r2SCAN gives La2YNbO7 [Ama2] a volume of 14.3 Å³ per atom.
PBEsol predicts that silver(II,III) oxide (Ag3O4) [P2_1/c] has a volume of 12.9 Å³ per atom. In experiments on Ag3O4 (P21/c), the volume is 12.84 Å³/atom (diffraction).
PET-MAD-S 1.6+D3(BJ) (machine-learned potential) predicts that Li2AgNbS4 [P-42m] has a volume of 26.8 Å³ per atom.
PET-OMat-S (machine-learned potential) predicts that Fe3CoPtNi [P3m1] has a volume of 12.2 Å³ per atom.
RPBE gives gold (Au) [Im-3m] a volume of 18.8 Å³ per atom. In the lab, Au (Fm-3m) shows a volume of 16.96 Å³/atom (diffraction).
PET-MAD-S 1.6 (machine-learned potential) gives Al2InGa3As2N4 [P1] a volume of 14.8 Å³ per atom.
rev-vdW-DF2 predicts that YVS6 [Pm] has a volume of 19.9 Å³ per atom.
PBE predicts that Cu7Au2Zn3 [P321] has a volume of 13.6 Å³ per atom.
PET-OMat-S (machine-learned potential) gives TiPtCuAl3 [Amm2] a volume of 14.8 Å³ per atom.
PBEsol gives WTiV2O8 [Pm] a volume of 10.3 Å³ per atom.
PBE predicts that CoIrNi2Si4 [P2_1/m] has a volume of 12.8 Å³ per atom.
PET-OMat-S (machine-learned potential) gives Ni3PdGeSi3 [Pm] a volume of 13.2 Å³ per atom.
LDA predicts that MgScB4 [Immm] has a volume of 9.4 Å³ per atom.
revPBE predicts that Mg6SeSTe4 [C2/m] has a volume of 25.2 Å³ per atom.
SevenNet-0 (machine-learned potential) gives cesium magnesium chloride (CsMgCl3) [R-3m] a volume of 28.8 Å³ per atom.
PET-OMAD-S (machine-learned potential) predicts that WMo5 [P4/mmm] has a volume of 15.4 Å³ per atom.